| formula | symmetry | system | theory | E_vac − E_CBM [eV] | experimental value |
|---|---|---|---|---|---|
| ordered SnS0.5Se1.5 | No. 11 | 2D slab, 1 layer | r²SCAN+D3(BJ) | 5.20 | - |
| InGa2As3 | Imm2 | (100) surface, 6.1 Å film | PBE | 4.68 | - |
| ordered Ga0.6Al0.4P0.8As0.2(010) surface | No. 8 | 7.8 Å film | HSE06@PBE | 3.94 | - |
| zinc-blende CdTe | F-43m | (110) surface, 9.2 Å film | r2SCAN | 3.60 | CdTe (F-43m): electron affinity = 4.28 eV (p-type) |
| alpha-NaFeO2-type HfSrN2(11-20) surface | No. 166 | 9.9 Å film | HSE06@PBE | 1.58 | - |
| lonsdaleite germanium(0001) surface | - | 10.1 Å film, hydrogen-capped | PBE | 4.27 | - |
| indium(II) selenide | No. 160 | 2D slab, 1 layer | PBE+D3 | 4.33 | InSe (layered, R3m): electron affinity = 4.45 eV (few layers) |
| InScO3(11-20) surface | No. 161 | 5.4 Å film | r2SCAN | 4.28 | - |
| Ga3P2As(11-20) surface | No. 156 | 3.9 Å film | HSE06@PBE | 3.44 | - |
| Bi2Te2Se | No. 166 | 2D slab, 3 layers | LDA | 4.97 | - |
| perovskite BaZrS3 | Pnma | (100) surface, 10.8 Å film | AM05 | 4.70 | - |
| NaBiTe2 | R-3m | (11-20) surface, 4.5 Å film | HSE06@PBE | 3.06 | - |